ZrSn (space group Cmcm) was studied in PET-OMat-S (machine-learned potential) (remark: without LO-TO splitting), where its top optical phonon equals 208 cm-1.
Within PBEsol, Sc$_3$Ru$_2$Cu (space group P4/mmm) (remark: without LO-TO splitting) is found to have a top optical phonon of 313 cm-1.
Within PBEsol, InGaBP3 (space group P63mc) (-3% biaxial strain in the (0001) plane) (remark: without LO-TO splitting) is found to have a top optical phonon of 684 cm-1.
Within rVV10, AgAuS (space group P2$_1$/m) (biaxially strained by +2% in the (100) plane) (remark: without LO-TO splitting) is found to have a top optical phonon of 292 cm-1.
Within HSE06+D3(BJ), C$_4$N$_6$ (space group Cmce) (at 6 GPa) (remark: without LO-TO splitting) is found to have a top optical phonon of 2437 cm-1.
VN$_2$F$_4$ (space group P$\bar{1}$) was studied in LDA (remark: without LO-TO splitting), where its top optical phonon equals 2323 cm-1.
tetragonal perovskite potassium metaniobate (-4.5% [001] uniaxial strain, lateral dimensions fixed) was studied in PET-MAD-S 1.6 (machine-learned potential) (remark: without LO-TO splitting), where its top optical phonon equals 476 cm-1. In experiments on unstrained KNbO3 (orthorhombic perovskite, Amm2), the highest zone-centre phonon is 600 cm⁻¹ (ceramic, 300 K, Raman).
Within LDA, MnCo$_3$ (space group Pm$\bar{3}$m) (remark: without LO-TO splitting) is found to have a top optical phonon of 291 cm-1.
MoPt$_2$ (space group Immm) ([010] axis strained uniaxially by -2%) was studied in MEAM (force field) (remark: without LO-TO splitting), where its top optical phonon equals 216 cm-1.
Within MACE-MPA-0 (machine-learned potential), η-AuSn4 (space group Ccce) (-0.8% biaxial strain in the (001) plane) (remark: without LO-TO splitting) is found to have a top optical phonon of 124 cm-1.
Within HISS, scandium monogermanide (space group Cmcm) ([001]–[100] shear strain: +3%) (remark: without LO-TO splitting) is found to have a top optical phonon of 290 cm-1.
Within PBEsol, NaAu$_2$PSe$_4$ (space group I222) (at 1.5 GPa) (remark: without LO-TO splitting) is found to have a top optical phonon of 415 cm-1.